C5H7Cl3O (P21/c): theory against experiment

### Volume
| source | value | notes |
|---|---|---|
| expt. | 13.03 Å³/atom | 190 K, diffraction |
| r2SCAN+rVV10 | 11.83 Å³/atom | calculated |